Task: estimate the DFT (PBEsol) result for orthorhombic Co5Si3 (space group Cmmm).
Answer: D(E) averaged from about 0.2 eV below to about 0.2 eV above EF 0.565 states/eV per atom, DOS spin polarization near EF 2.64 %, maximum local spin moment 0.369 μ_B, magnetocrystalline anisotropy energy (positive for an easy axis) 0.015 meV atom⁻¹, MCA energy density (+ easy axis, − easy plane) 0.231 MJ/m³ and orbital magnetic moment μL of the most magnetic species 0.008 μ_B

Experimentally, Li2TiF6 (P42/mnm) has a volume of 10.64 Å³/atom (diffraction).
Q: What does PET-MAD-S 1.6 (machine-learned potential) give for Li2TiF6 (space group P42/mnm)?
A: The average volume per atom is 10.5 Å^3/atom.

Q: What does rSCAN give for rhombohedral Ta3Mo4 (space group R3m)?
A: The D(E) averaged from about 0.2 eV below to about 0.2 eV above EF is 0.504 states/eV per atom.

When Cl (Cmce) is measured, the volume is 29.12 Å³/atom (160 K, diffraction).
Q: What does rev-vdW-DF2 give for Cl (space group Cmce)?
A: The average volume per atom is 25.6 Å^3/atom.

Q: What does DFT (r2SCAN) give for Ba2SrPbTe4 (space group P2/m)?
A: The polycrystalline transverse sound velocity is 1.875 km/s and the Debye temperature ΘD from the average sound velocity is 181.3 K.

Task: estimate the DFT (r2SCAN) result for cubic Ba2TlNbO6 (space group Fm-3m) (remark: doubtful).
Answer: hole conductivity effective mass (directional harmonic mean) 0.665 m_0

Task: estimate the DFT (r2SCAN) result for HfNb3O8 (space group R-3m) (+2% biaxial strain in the (0001) plane, other dimensions held).
Answer: mean nearest-neighbour (NN) spacing 2.138 Å, distance from hafnium to the closest atom in its first coordination shell 2.182 Å and d_max from Hf to its first coordination shell 2.231 Å

Q: What does PET-OMAD-S (machine-learned potential) give for cubic AuSbAs (space group P213) (remark: without LO-TO splitting)?
A: The maximum zone-center phonon frequency (no LO-TO splitting) is 194 cm^-1.

Task: estimate the hybrid DFT (HSE06) result for kesterite CdCu2GeSe4 (with the lattice vectors of MgCu2GeSe4).
Answer: threshold energy for strong absorption (10 per micrometer) 2.163 eV, reflectance (589 nm) 27.45 %, refractive index at 589 nm 3.143, extinction coefficient k at 589 nm 0.405, refractive index at 193 nm 2.544 and extinction coefficient k at 193 nm 1.578

Task: estimate the DFT (r2SCAN) result for Ti5Pb (space group Cmmm) (+1% biaxial strain in the (001) plane).
Answer: D(E) averaged from about 0.2 eV below to about 0.2 eV above EF 1.095 states/eV per atom, strain energy 0.844 meV atom⁻¹ and average in-plane stress (tensile positive) 1.152 GPa

Task: estimate the rVV10 result for monoclinic Ga2Te2ClBr (space group Cm).
Answer: ΔEf -0.68 eV atom⁻¹

Q: What does DFT-LDA give for monoclinic Ge10SiC (space group Cm)?
A: The D(E) averaged from about 0.4 eV below to about 0.4 eV above EF is 0.096 states/eV per atom.